{"compound": "Zn4Te3S", "space_group": "P-43m", "system": "-1.6% biaxial strain in the (001) plane", "method": "DFT-PBEsol", "remark": "without LO-TO splitting", "highest zone-center phonon [cm-1]": 268}
{"compound": "B2 CdAu", "space_group": "Pm-3m", "system": "(001)-plane biaxial strain: +0.8%", "method": "revPBE", "remark": "without LO-TO splitting", "highest zone-center phonon [cm-1]": 119}
{"compound": "Ga2PSb", "space_group": "P3m1", "method": "DFT-PBE", "density of states at the Fermi level [states/eV per atom]": 0.057}
{"compound": "Sn2SSe", "space_group": "Pmmn", "method": "MACE-MPA-0 (machine-learned potential)", "lowest optical phonon at the zone centre (negative if imaginary) [cm⁻¹]": -80.66}
{"compound": "cubic perovskite HfPbO3", "method": "PBE+rVV10L", "calculated smallest direct gap [eV]": 2.428, "lab value": "HfPbO3 (perovskite, Pbam): band gap 3.4 eV (optical measurement)"}
{"compound": "RuCrO4", "space_group": "Pc", "method": "PBE+U", "magnetic moment [μB/atom]": 0.00}
{"compound": "NiCoRu2", "space_group": "P4/mmm", "system": "in the unit cell of Fe2CoNi", "method": "DFT (LDA)", "remark": "doubtful", "mean Fermi velocity [10⁵ m/s]": 2.771}
{"compound": "SnGeSi4N8", "space_group": "Pm", "system": "-2% biaxial strain in the (001) plane", "method": "GFN1-xTB (tight binding)", "remark": "doubtful", "electron effective mass [m_e]": 1.61}
{"compound": "NbAlSr2O6", "space_group": "P4/mmm", "method": "MACE-MPA-0 (machine-learned potential)", "lowest optical phonon at the zone centre (negative if imaginary) [cm⁻¹]": 24.44}
{"compound": "TiZrO4", "space_group": "P-4m2", "method": "rSCAN", "calculated smallest direct gap [eV]": 2.786, "lab value": "TiZrO4 (alloy, Pbcn): band gap 3.65 eV (diffuse reflectance at room temperature)"}
{"compound": "SnGe5Si2", "space_group": "R3m", "system": "pressure: 3 GPa", "method": "DFT-PBE", "volume [Å³/atom]": 23.3}
{"compound": "CuAu-I-type MnPd", "method": "DFT-PBEsol", "remark": "not the ground state", "magnetic moment [μB/atom]": 2.19}
{"compound": "Sr2GdAu2", "space_group": "Pnnm", "method": "PBE+U", "lattice constant a [Å]": 8.504, "lattice constant b [Å]": 8.538, "lattice constant c [Å]": 8.378}
{"compound": "Sn3ZrS8", "space_group": "R-3m", "method": "r2SCAN+D3(BJ)-ATM", "volume [Å³/atom]": 23.4}
{"compound": "AlZnPdY", "space_group": "F-43m", "method": "DFT-PBE", "calculated band gap [eV]": 0.00}
{"compound": "InGa2AlO6", "space_group": "R3", "system": "+2% uniaxial strain along [0001], other dimensions held", "method": "DFT-PBE", "calculated smallest direct gap [eV]": 2.357}
{"compound": "SnGeSi6", "space_group": "P1", "system": "ordered, space group P1, 67% unlike pairs", "method": "DFT-PBE", "density [g/cm³]": 3.321, "mean distance to the nearest neighbour [Å]": 2.402, "lattice constant a [Å]": 7.995, "lattice constant b [Å]": 8.916, "lattice constant c [Å]": 8.927}
{"compound": "RuNi3", "space_group": "R-3m", "method": "DFT-PBE", "density of states within about 0.2 eV of the Fermi level [states/eV per atom]": 1.699, "mean Fermi velocity [10⁵ m/s]": 2.357, "spin polarisation near the Fermi level [%]": -35.49, "shear modulus (Hill average) [GPa]": 104.7, "Young's modulus (Hill average) [GPa]": 270.8, "elastic constant C11 [GPa]": 391.4}
{"compound": "VWNbSi6", "space_group": "Fmm2", "method": "rev-vdW-DF2", "formation energy [eV/atom]": -0.31}
{"compound": "layered hexagonal AlN", "space_group": "P63/mmc", "system": "+0.75% biaxial strain in the (10-10) plane", "method": "DFT-r2SCAN", "remark": "without LO-TO splitting", "highest zone-center phonon [cm-1]": 705, "lab value": "AlN (F-43m): highest zone-centre phonon 646 cm⁻¹ (film, infrared spectroscopic ellipsometry)"}
{"compound": "SnCdO3", "space_group": "R32", "method": "DFT-PBEsol", "lowest optical phonon at the zone centre (negative if imaginary) [cm⁻¹]": 80.08}
{"compound": "SnSiO4", "space_group": "C2", "method": "PBEsol+D3(BJ)", "electron effective mass [m_e]": 1.09}
{"compound": "Sb", "space_group": "P6_3/mmc", "method": "PBE+D3(BJ)", "density [g/cm³]": 7.060, "mean distance to the nearest neighbour [Å]": 3.089, "lattice constant a [Å]": 4.043, "lattice constant c [Å]": 4.046, "shortest distance from Sb to another atom [Å]": 3.089, "lab value": "a = 3.33, c = 5.23 Å (diffraction); Sb (grey, R-3m): density 6.69 g/cm³"}
{"compound": "Ga3AlAs3P", "space_group": "Pm", "method": "DFT-PBEsol", "volume [Å³/atom]": 22.1}
{"compound": "SnZrPb2O6", "space_group": "P4/mmm", "method": "DFT-PBE", "density [g/cm³]": 8.323, "mean distance to the nearest neighbour [Å]": 2.237, "lattice constant a [Å]": 4.172, "lattice constant c [Å]": 8.257, "mean distance from the Zr site to its 6 nearest neighbours [Å]": 2.087}
{"compound": "CdHg2Se3", "space_group": "Imm2", "method": "DFT-PBEsol", "bulk modulus [GPa]": 52}
{"compound": "Ni2PdCo2", "space_group": "R-3m", "method": "SevenNet-l3i5 (machine-learned potential)", "lowest optical phonon at the zone centre (negative if imaginary) [cm⁻¹]": 71.00}
{"compound": "cubic CdS", "space_group": "F-43m", "system": "(110)-plane biaxial strain: -0.5%", "method": "DFT-PBE", "energy relative to the unstrained cell [meV/atom]": 0.405, "mean in-plane stress, positive in tension [GPa]": -0.426}
{"compound": "L10 PtCo", "space_group": "P4/mmm", "system": "pressure: 4.5 GPa", "method": "PET-OMat-S (machine-learned potential)", "volume [Å³/atom]": 12.8, "lab value": "PtCo (P4/mmm) at ambient pressure: volume 13.34 Å³/atom (diffraction)"}
{"compound": "LuLaO3", "space_group": "P3m1", "system": "(0001)-plane biaxial strain: -1.2%", "method": "HSE06@PBE", "calculated band gap [eV]": 6.05, "lab value": "unstrained LuLaO3 (perovskite, Pnma): optical gap 5.6 eV"}
{"compound": "Al6GaN7", "space_group": "R3m", "system": "(0001)-plane biaxial strain: +0.5%", "method": "DFT-PBE", "calculated smallest direct gap [eV]": 3.215}
{"compound": "t-ZrO2", "system": "under uniaxial strain of -2.25% in the [110] direction", "method": "DFT-PBE", "energy relative to the unstrained cell [meV/atom]": 7.356, "uniaxial stress, positive in tension [GPa]": -8.978}